Computed values

crystal	space group	system	experiment	method	remark	result
ordered Zn<sub>0.5</sub>Cd<sub>0.5</sub>Te	Pmn2<sub>1</sub>	-	-	PBEsol+U	doubtful	long-wavelength index of refraction (isotropic average) 2.978
AlIn<sub>2</sub>NSb<sub>2</sub>	P3m1	-	-	MS0	-	average volume per atom 25.9 Å3/atom
HgMg<sub>2</sub>O<sub>3</sub>	C2/c	-	-	HSEsol	-	calculated E<sub>g</sub>^dir 0.982 eV
Ta2Mo4C3N3	P3m1	-	-	rMS-RPBEl	-	calculated energy gap 0.00 eV
Cu2ZnSnS4	P-42c	-	Cu2ZnSnS4 (I-4): thermal conductivity = 5.1 W/(m K) (single crystal, 295 K, 3-omega method), thermal conductivity = 4.72 W/(m K) (300 K)	DFT (r2SCAN)	-	lowest zone-center optical phonon frequency (negative if imaginary) 66.72 cm-1; mean κ<sub>lat</sub> (T = 300 K) 9.171 W/mK; lattice thermal conductivity κ<sub>⊥</sub> (normal to c) at room temperature 9.140 W/mK; κ<sub>L</sub>,c(300 K) 9.231 W/mK; mean κ<sub>lat</sub> of the monoisotopic crystal at room temperature 9.266 W/mK
CuN<sub>2</sub>P	I-42d	-0.8% biaxial strain in the (110) plane	-	r2SCAN-L	-	calculated energy gap 1.97 eV
CuS<sub>2</sub>Y	P2/m	-	-	DFT-PBEsol	-	average electron effective mass 0.35 m_e
AgC<sub>2</sub>N<sub>3</sub>	Cmcm	-	-	MACE-MPA-0+D3(BJ) (machine-learned potential)	doubtful: it relaxed to a cell whose proportions differ from the given one's by over 8%	incompressibility 19 GPa
Al<sub>3</sub>In<sub>3</sub>P<sub>2</sub>Sb<sub>4</sub>	P3m1	-	-	N12	-	Voigt–Reuss–Hill shear modulus 28.74 GPa; isotropic Young's modulus in the Voigt–Reuss–Hill (VRH) scheme 73.46 GPa; elastic stiffness coefficient c<sub>11</sub> 96.00 GPa; elastic stiffness coefficient c<sub>12</sub> 39.17 GPa; elastic stiffness coefficient c<sub>13</sub> 27.80 GPa; elastic stiffness coefficient c<sub>33</sub> 114.7 GPa
Ge<sub>3</sub>RuSr	I4mm	-	-	PBEsol+DMFT	-	calculated energy gap 0.00 eV
CaCo<sub>3</sub>GeSn	P-6m2	on the lattice of CaRh3SnGe	-	PET-OMat-S (machine-learned potential)	without LO-TO splitting	highest phonon wavenumber at q = 0 (without LO–TO splitting) 232 cm-1
CuSi	Immm	at 10 GPa	-	GAM	-	lowest zone-center optical phonon frequency (negative if imaginary) 69.61 cm-1
AsNSc<sub>2</sub>	P4/mmm	-	-	DFT-PBEsol	-	ΔE<sub>f</sub> -1.20 eV per atom
CsF<sub>4</sub>Ga	P4/mmm	-	-	DFT (r2SCAN)	-	maximum phonon frequency at Γ (simulation cell) 615.5 cm-1
InSnZn<sub>4</sub>Zr<sub>6</sub>	I4/mmm	-	-	rev-vdW-DF2	doubtful: it includes the strain energy of another functional's geometry	excess enthalpy over a mechanical mixture of P4/mmm Zr<sub>3</sub>Zn<sub>2</sub>In and P4/mmm Zr<sub>3</sub>Zn<sub>2</sub>Sn -9.049 meV per atom
GaInTiZn	Pmmm	-	-	hybrid DFT (HSE06)	-	ΔE<sub>f</sub> -0.25 eV per atom
3R-MoSe<sub>2</sub>	-	+0.5% uniaxial strain along [1-100]	unstrained MoSe2 (P63/mmc): smallest direct gap = 1.57 eV (300 K, A exciton transition energy, exciton binding not added)	HSE06+D3	-	calculated E<sub>g</sub>^dir 1.989 eV; strain energy 0.257 meV per atom; uniaxial normal stress (compression negative) 0.894 GPa
LaLiBi2	P4/nmm	-	-	hybrid DFT (HSE06)	-	lowest zone-center optical phonon frequency (negative if imaginary) 44.66 cm-1
AgErTe<sub>2</sub>	R-3m	-	-	DFT-PBEsol	-	average Fermi velocity 0.856 10⁵ m/s; spin polarization near the Fermi level -81.62 %; maximum local spin moment 2.571 μ_B
Sc2HfSe4	Cmmm	-	-	DFT-PBEsol	-	a-axis length 7.660 Å; length of lattice vector b 10.56 Å; c-axis lattice parameter 3.728 Å; density ρ 6.432 g/cm³; avg. NN distance r<sub>NN</sub> 2.657 Å
Ag<sub>4</sub>Al<sub>5</sub>Cu	P-6m2	-	-	MACE-MPA-0 (machine-learned potential)	-	elastic stiffness coefficient c<sub>44</sub> 26.51 GPa; ν<sub>H</sub> 0.344; speed of sound (longitudinal, polycrystalline) 4.260 km s⁻¹; aggregate shear-wave velocity V<sub>S</sub> 2.078 km s⁻¹; Debye temperature (elastic) 274.8 K
C<sub>3</sub>N<sub>3</sub>TaTi<sub>5</sub>	P4mm	-	-	hybrid DFT (HSE06)	-	DOS within ~0.4 eV of E<sub>F</sub> 0.257 states/eV per atom
Mg5TiAl2	C222	-	-	hybrid DFT (HSE06)	-	average volume per atom 20.0 Å3/atom
C<sub>2</sub>CoN<sub>2</sub>S<sub>2</sub>	C2/m	-	ordered moment = 3.018 μB (for Co, 1.5 K, powder neutron diffraction)	hybrid DFT (HSE06)	-	maximum local spin moment 2.575 μ_B
RhRu<sub>3</sub>Sn<sub>8</sub>	P422	+2% biaxial strain in the (100) plane, other dimensions held	-	DFT (r2SCAN)	without LO-TO splitting	highest phonon wavenumber at q = 0 (without LO–TO splitting) 209 cm-1
ordered Ba<sub>0.5</sub>Ca<sub>0.5</sub>As	P-6m2	-	-	PET-OMat-S+D3(BJ) (machine-learned potential)	-	average volume per atom 30.8 Å3/atom
ordered Hf<sub>0.75</sub>Ti<sub>0.25</sub>Se<sub>1.25</sub>Te<sub>0.75</sub>	P3m1	-	-	rVV10	-	ΔE<sub>f</sub> -1.03 eV per atom
S<sub>4</sub>Se<sub>2</sub>Sn<sub>2</sub>Ti	P-3m1	-	-	hybrid DFT (HSE06)	-	calculated energy gap 1.05 eV
chalcopyrite As<sub>2</sub>MgSn	-	-	-	HISS	-	calculated E<sub>g</sub>^dir 1.686 eV
Ge<sub>5</sub>S<sub>2</sub>SnTe<sub>4</sub>	Cm	-	-	TASK	doubtful	average electron effective mass 0.23 m_e
InS<sub>4</sub>Zr<sub>2</sub>	P2/m	-	-	MACE-MPA-0 (machine-learned potential)	without LO-TO splitting	highest phonon wavenumber at q = 0 (without LO–TO splitting) 299 cm-1
B5P3AsSb	R3m	-	-	DFT-PBEsol	doubtful: the gap is so narrow that the bands may be crossed or inverted	calculated E<sub>g</sub>^dir 1.689 eV